Simulation summary

compound	space group	system	measured	theory	result
Mg3MoN4	#31	-	-	r2SCAN	theoretical lowest direct bandgap 3.52 eV
Zn4BeS5	#82	-	-	HSE06	theoretical lowest direct bandgap 3.80 eV; mass per unit volume 3.83 g/cc; decomposition energy (negative if stable) 12 meV per atom
bixbyite La2O3	-	-	density = 5.898 g/cm³ (cubic); La2O3 (C-form, Ia-3): optical gap = 5.6 eV (film, onset of strong absorption, UV absorption edge)	HSE06	theoretical lowest direct bandgap 5.12 eV; theoretical fundamental gap including spin–orbit effects 4.93 eV; mass per unit volume 5.93 g/cc; decomposition energy (negative if stable) -484 meV per atom
ZrSeS	P21/m	-	-	HSE06	theoretical lowest direct bandgap 1.50 eV
orthorhombic SrBi2Nb2O9	-	-	band gap = 3.43 eV (powder, UV-visible absorption edge), density = 7.275 g/cm³ (from XRD lattice parameters)	HSE06	theoretical lowest direct bandgap 3.77 eV; mass per unit volume 7.09 g/cc; decomposition energy (negative if stable) -12 meV per atom
MgMoTeO6	P21212	-	-	HSE06	theoretical lowest direct bandgap 4.27 eV
Li2CdSnS4	Pmn21	-	optical gap = 3.26 eV (diffuse-reflectance spectroscopy)	HSE06	theoretical lowest direct bandgap 3.09 eV; mass per unit volume 3.39 g/cc; decomposition energy (negative if stable) -11 meV per atom
LaBiTe	Pnma	-	-	HSE06	theoretical lowest direct bandgap 0.75 eV
Y2Ge2O7	P43212	-	-	HSE06	theoretical lowest direct bandgap 5.82 eV
Cs2Cd3Te4	Ibam	-	band gap = 2.45 eV (single crystal, direct, undoped), band gap = 2.45 eV (direct)	HSE06	theoretical lowest direct bandgap 2.49 eV; theoretical fundamental gap including spin–orbit effects 2.24 eV
Cs2ZnBr4	Pnma	-	-	HSE06	theoretical lowest direct bandgap 5.12 eV; theoretical fundamental gap including spin–orbit effects 5.00 eV
HgGa4P4Se	#160	-	-	HSE06	theoretical lowest direct bandgap 1.63 eV; theoretical fundamental gap including spin–orbit effects 1.51 eV; mass per unit volume 5.19 g/cc; decomposition energy (negative if stable) 29 meV per atom
chernovite (YAsO4)	-	-	-	HSE06	theoretical lowest direct bandgap 6.15 eV; theoretical fundamental gap including spin–orbit effects 6.15 eV
willemite (Zn2SiO4)	-	-	band gap = 5.4 eV (willemite), density = 4 g/cm³ (willemite, specific gravity of mineral)	HSE06	theoretical lowest direct bandgap 4.78 eV; mass per unit volume 4.22 g/cc; decomposition energy (negative if stable) -42 meV per atom
NiAsO3	#14	-	-	r²SCAN+U	theoretical lowest direct bandgap 3.14 eV
layered alpha-LiAlO2	-	-	-	r2SCAN	theoretical lowest direct bandgap 7.60 eV
YScAl2C2O2	Cm	no spin	-	r2SCAN	theoretical lowest direct bandgap 1.60 eV
ZnInGaTe4	#82	-	-	r²SCANh	theoretical lowest direct bandgap 1.93 eV; theoretical fundamental gap including spin–orbit effects 1.65 eV; mass per unit volume 5.58 g/cc; decomposition energy (negative if stable) 3 meV per atom
Na4IrO4	#87	-	-	HSE06	theoretical lowest direct bandgap 2.42 eV; theoretical fundamental gap including spin–orbit effects 2.28 eV
Bi6IrO12	#148	-	-	HSE06	theoretical lowest direct bandgap 1.57 eV; theoretical fundamental gap including spin–orbit effects 1.36 eV
Pb2SeS	#166	-	PbS0.5Se0.5 (alloy, Fm-3m): band gap = 0.33 eV (300 K)	r²SCANh	theoretical lowest direct bandgap 1.01 eV; mass per unit volume 7.79 g/cc; decomposition energy (negative if stable) 4 meV per atom
CsYP4O12	#15	-	-	HSE06	theoretical lowest direct bandgap 7.64 eV
CsAgO	#139	-	-	HSE06	theoretical lowest direct bandgap 2.76 eV
Ge4Te3Se	#160	-	-	HSE06	theoretical lowest direct bandgap 0.48 eV